* Hf1 O4 Si1 (I-4m2): mBEEF formation energy -3.2 eV/atom [experiment: Hf1 O4 Si1 (I41/amd): formation enthalpy = -2050 kJ/mol (powder, 298 K, drop solution calorimetry)]
* SnPt2Se6 (P-3m1), +0.5% biaxial strain in the (0001) plane: HSE06+D3(BJ) calculated band gap 0.0 eV
* Al3 As6 Ga2 Sb1 (P3m1): PET-OMat-S (machine-learned potential) (remark: without LO-TO splitting) highest zone-center phonon 350 cm-1
* In2 Ni2 Sr1 (I4/mmm): hybrid DFT (HSE06) bulk modulus 69 GPa